Computed values

Sc11Ge10 [I4/mmm] by r2SCAN, from the optical spectrum => plasma frequency of the Drude term 1.32 eV
Na₃AgS₂ [R3̄c], temperature: 300 by Boltzmann equation in r2SCAN => mean phonon thermal conductivity at 300 K calculated with the r2SCAN functional 1.9 W/(m·K), smallest eigenvalue of the κL tensor at 300 K (r2SCAN-BTE) 1.40 W/(m·K), lattice thermal conductivity anisotropy ratio κ_max/κ_min at 300 K (BTE, r2SCAN) 1.96, mean fractional phonon linewidth at T = 300 K from r²SCAN Boltzmann transport calculations 3.93 %, relative coherence contribution to the lattice thermal conductivity at 300 K (BTE, r2SCAN) 12.35 %
Ba4Ta25O40 [P2/m] by DFT (r2SCAN) => net spin moment 0.00 μB/atom
Er₂O₂Te [C2/c], temperature: 300 by DFT (r2SCAN) => LTC in the direction of easiest heat flow at 300 K from the phonon Boltzmann equation at the r2SCAN level 8.25 W/(m·K), Tr(κL)/3 of the isotopically pure material at 300 K (BTE, r2SCAN functional) 6.08 W/(m·K), Γ_4ph/Γ_total of heat-carrying phonons at 300 K (r2SCAN, BTE) 8.2 %, κ-weighted median phonon MFP (r2SCAN, BTE, 300 K) 14.5 nm, BTE-calculated LTC along the a axis at 300 K using r2SCAN 3.02 W/(m·K), r2SCAN lattice thermal conductivity κL in the b direction at 300 K from the phonon Boltzmann equation 8.25 W/(m·K)
scheelite-type YVO4 [I41/a], (001) surface by r2SCAN+rVV10 => surface formation energy 1.04 J/m²
Ag₂HgSnTe₄ [I4̄2m], (001)-oriented surface by r2SCAN+rVV10 => ionization potential 5.13 eV
Ca2SiSe4 [Pnma] by r2SCAN+rVV10 => formation energy from the elements -1.54 eV atom⁻¹
TaIr2 [Cmcm] by DFT (r2SCAN) => formation energy from the elements -0.54 eV atom⁻¹
Ca₄MnTe₅ [I4̄] by r2SCAN+rVV10 (remark: the magnetic order is undecided) => largest atom-resolved magnetic moment 4.42 Bohr magnetons, μ_0M_s 0.14 T, min(E_non-FM) − EFM 0.0 meV per magnetic atom
B1 magnesium telluride by DFT (r2SCAN) => formation energy from the elements -0.99 eV atom⁻¹ [experiment: MgTe (P63mc): formation enthalpy -208 kJ/mol (powder, tabulated experimental enthalpy)]
Li₂Ni₅Si [P4/mmm] by DFT (r2SCAN) (remark: the magnetic order is undecided) => net spin moment 0.00 μB/atom
SrMgNi(PO₄)₂ [P1̄] by r2SCAN+U => largest atom-resolved magnetic moment 1.70 Bohr magnetons, μ_0M_s 0.00 T, min(E_non-FM) − EFM -1 meV per magnetic atom
AgInS2 [Pna21] by hybrid DFT (HSE06) => HSE06 BTE lattice thermal conductivity κL in the best-conducting direction at 300 K 1.64 W/(m·K)
V₆CoNi [Pm3̄], (321)-oriented surface, no spin by DFT (r2SCAN) => surface formation energy 3.17 J/m²
Li2ZnF4 [Imma] by DFT (r2SCAN) => average volume per atom 10.3 Å³ per atom
BaAu2GeSe4 [I222] by r2SCAN with independent particles and HSE06's gap, where absorption reaches 1 per μm (remark: 0.97 eV above the gap) => photon energy at α = 1 × 10⁴ cm⁻¹ 2.45 eV
V₂Mn₃Ga [Cmmm] by r2SCAN, for the best-conducting or the mean polarisation (remark: above a zero of ε1 at 0.87 eV that is too damped to count) => lowest plasmon energy (best-conducting or mean polarization) 15.82 eV
half-Heusler ZrIrAs by DFT (r2SCAN) => LTC in the direction of easiest heat flow at 300 K from the phonon Boltzmann equation at the r2SCAN level 12.48 W/(m·K)
WTeSe [P3̄m1] by r2SCAN+rVV10 => average volume per atom 23.6 Å³ per atom
Nb₄SnC₂ [Cmcm] by DFT (r2SCAN) => formation energy from the elements -0.42 eV atom⁻¹
MgTiN2 [R-3m] by HSEsol => ion-clamped dielectric constant 8.58, frequency of the lowest Γ-point optical mode 65 cm⁻¹, highest Γ-point phonon frequency including LO–TO splitting 754 cm⁻¹, average frequency ω_avg of the polar lattice vibrations 66 cm⁻¹
HgCdO₂ [C2/m] by r2SCAN+rVV10 => incompressibility 69 GPa
SrGa₂Sb₂O₇ [R32] by G0W0 with the Bethe-Salpeter equation (from r2SCAN) (remark: estimated for the indirect exciton, with the direct one at 4.75 eV) => computed optical bandgap at the G0W0/BSE level 4.62 eV
Tl₃AsSe₄ [Pnma] by DFT (r2SCAN) => net spin moment 0.00 μB/atom